Calculated properties

- Al9Ir2Sr (space group I41/amd): DFT (r2SCAN) V/N 16.8 Å^3/atom
- CdInPS (space group R3m), donors: 5, acceptors: 5, bias: 0.3: HSE06 with spin-orbit coupling, on the junction's k-mesh computed SOC-included band gap of the junction's host crystal 1.54 eV
- GaNTi3 (space group Cmcm), (010) slab: DFT (r2SCAN) surface formation energy 2.42 J/m²
- Ba7GeO88Ta32 (space group P312): DFT (r2SCAN) computed band gap E_g 3.40 eV
- Ag16Ca7MgSe16 (space group P-3m1): r²SCANh crystal density 5.97 g/cm^3, energy relative to competing phases 15 meV atom⁻¹
- DyNd (space group R3m): r²SCAN+rVV10 crystal density 7.64 g/cm^3, N(E_F) 0.98 per eV per atom
- chalcopyrite silver gallium selenide (space group I-42d): r²SCANh V/N 24.8 Å^3/atom; vs experiment: volume 24.26 Å³/atom (diffraction)
- KMnO9P3 (space group P-6c2): r²SCAN+U V/N 14.0 Å^3/atom
- AlTeBr (space group Pnnm): r²SCAN+rVV10 V/N 31.8 Å^3/atom
- anti-K2NiF4-type Bi2Ca4O, P interstitial (P_i): a hydrogen-like model (on r²SCAN+rVV10's band mass) (remark: a hydrogen-like estimate) defect acceptor level above the valence band edge 0.01 eV, deepest defect level measured from the nearest band edge 0.01 eV
- Cu4Te4Ti (space group I-42m): DFT (r2SCAN) formation enthalpy -0.36 eV/atom
- BaF5Ga (space group P212121): hybrid DFT (HSE06) computed direct band gap 8.54 eV, computed SOC-corrected band gap 8.52 eV
- MnPd2 (space group Pnma): DFT (r2SCAN) largest site-resolved magnetic moment 4.16 Bohr magnetons, μ_0M_s 0.00 T, absolute value of the spin polarization at E_F 0.00 %, energy of the lowest non-ferromagnetic order relative to the ferromagnetic state -87 meV per magnetic atom; vs experiment: ordered moment 4 μB (orthorhombic, powder, for Mn, sample with 32 at% Mn, neutron diffraction)
- Ge3IrLa (space group I4mm), (112) slab: DFT (r2SCAN) surface formation energy 1.09 J/m²
- Ba2Cu2Mg (space group R-3m): DFT (r2SCAN) V/N 34.4 Å^3/atom
- BFe6P (space group C2), (10-1) slab: RPBE adsorption energy of intact N2 (RPBE) -0.36 eV
- AlNO2Zn2 (space group Cmc21): r²SCAN+rVV10 formation enthalpy -1.70 eV/atom
- O3PdSr2 (space group Immm): DFT (r2SCAN) V/N 15.1 Å^3/atom; vs experiment: volume 15.10 Å³/atom (diffraction)
- Ag16InGa7B8Se32 (space group I-4): hybrid DFT (HSE06) V/N 22.3 Å^3/atom
- LaOS (space group Cmce): r²SCAN+rVV10 V/N 19.3 Å^3/atom; vs experiment: volume 19.43 Å³/atom (diffraction)
- F24Mn16O3S (space group I-42m): r²SCAN+U crystal density 4.29 g/cm^3, energy relative to competing phases 21 meV atom⁻¹
- TmCl2F (space group Immm): r²SCAN+rVV10 (remark: 4f moments left out) magnetization M 0.00 μ_B/atom
- HgRb2Te2 (space group Ibam): optB86b-vdW magnetization M 0.00 μ_B/atom
- BiCaO6SrTb (space group P-1): r²SCAN+rVV10 CB to CB+1 separation ΔE at the CBM k-point 0.23 eV, closest approach in energy of the top valence band to the next lower band around the VBM 0.00 eV, m_h* along the lightest direction 1.93 mₑ, hole effective mass in the heaviest direction 13.99 mₑ, energy separation between the VBM and the opposite-spin valence band edge 0.00 eV, vertical energy spacing from the valence band edge to the next band below 0.07 eV
- GdMoO5 (space group P21/c), neutral Mo vacancy (V_Mo), Mo-rich: DFT (r2SCAN) E_form 11.53 eV
- Cu2Ga2Mn4N (space group P4/mmm): DFT (r2SCAN) computed band gap E_g 0.00 eV
- potassium tetrachromate (K2Cr4O13) (space group Pc): r²SCAN+U B_0 16 GPa
- Ag3CsTe2 (space group C2/m), (40-1) slab: r²SCAN+rVV10 surface formation energy 0.45 J/m²
- MnP-type NiSi (space group Pnma): DFT (PBEsol) modulus of rigidity 87 GPa, Young's modulus 226 GPa; vs experiment: NiSi (Pnma): Young's modulus 132 GPa (average for polycrystalline thin film)
- B2Ni2Zr (space group I4/mmm): DFT (r2SCAN) magnetization M 0.00 μ_B/atom
- TaGa (space group Pnma): DFT (r2SCAN) magnetization M 0.00 μ_B/atom
- CuGeInS4 (space group I-4): r²SCAN+rVV10 crystal density 4.11 g/cm^3, energy relative to competing phases 2 meV atom⁻¹, E_coh 3.85 eV/atom; vs experiment: CuGeInS4 (tetragonal): density 4.02 g/cm³ (directly measured)